ordered Rb₀.₅K₀.₅Br₀.₅I₀.₅ (space group P4/mmm, tetragonal) was studied in PET-OMAD-S (machine-learned potential), where its lowest optical phonon frequency at Γ (imaginary shown as negative) equals 27.01 cm-1. Within SevenNet-0 (machine-learned potential), Na3ClI2 (space group P-3m1) (+3% biaxial strain in the (0001) plane) is found to have a strain energy of 4.502 meV atom⁻¹ and a mean in-plane normal stress in the tension-positive convention of 0.728 GPa. Within PBE, Tm₂YFe₁₃B₂ (space group P6/mmm, hexagonal) is found to have a cell volume per atom of 13 Å3/atom. CuGaTi₂O₆ (space group R3, rhombohedral) (uniaxial strain ∥ [11̄00]: +1.6%) was studied in SevenNet-0 (machine-learned potential), where its cell volume per atom equals 11 Å3/atom. Within PBEsol, BAlSb₂ (space group R3m, rhombohedral) is found to have a cell volume per atom of 23 Å3/atom. FeBC (space group P63mc) was studied in PBEsol, where its D(E) averaged from about 0.2 eV below to about 0.2 eV above EF equals 0.359 states/eV per atom, its spin polarisation near the Fermi level equals -24.60 % and its largest single-site spin moment (m_max) equals 2.633 μ_B. Ga₆PAs₅ (space group P3m1, trigonal) ((101̄0) biaxial strain, ε = +2.4%) was studied in PET-OMAD-S+D3(BJ) (machine-learned potential), where its cell volume per atom equals 22 Å3/atom. Pd₅IrGeSi₂ (space group Amm2, orthorhombic) was studied in PBE, where its cell volume per atom equals 15 Å3/atom. Within EAM (force field), Ni₃Fe (space group R3̄m, rhombohedral) (uniaxial strain ∥ [0001]: -2.4%) is found to have a cell volume per atom of 11 Å3/atom. In the lab, unstrained Ni3Fe (Pm-3m) shows a volume of 11.14 Å³/atom (diffraction). MgNiTi₂O₆ (space group R3, rhombohedral) was studied in PBEsol, where its net magnetic moment μ equals 0.2 μ_B/atom. Within SevenNet-0 (machine-learned potential), BaMnIrAs₂ (space group I4̄m2, tetragonal) (remark: without LO-TO splitting) is found to have an ω_max(Γ) of 207 cm-1. Within PBE+D3(BJ), AlB7N8 (space group Imm2) is found to have a unit-cell parameter a of 2.576 Å, a cell parameter along the b axis of 26.62 Å, a cell parameter along the c axis of 4.530 Å, a ρ of 2.296 g/cm³ and an average distance from each atom to its closest neighbor of 1.477 Å. Within PBE, TiPtAl₂ (space group Fm3̄m, cubic) (uniaxial strain ∥ [110]: -1%) is found to have a theoretical energy gap of 0.0 eV. LaLi (space group Pm3̄m, cubic) was studied in vdW-DF-C09, where its D(E) averaged from about 0.2 eV below to about 0.2 eV above EF equals 1.525 states/eV per atom and its average band velocity magnitude at EF equals 3.746 10⁵ m/s. Within optB86b-vdW, iron monosilicide (space group P2₁3, cubic) (lattice parameters set to RuSi values) is found to have a D(E) averaged from about 0.2 eV below to about 0.2 eV above EF of 0.925 states/eV per atom, a spin polarisation near the Fermi level of -68.44 % and a largest single-site spin moment (m_max) of 1.135 μ_B. rhombohedral CsGeBr3 (space group R3m) was studied in WC, where its theoretical direct gap Eg,dir equals 0.493 eV.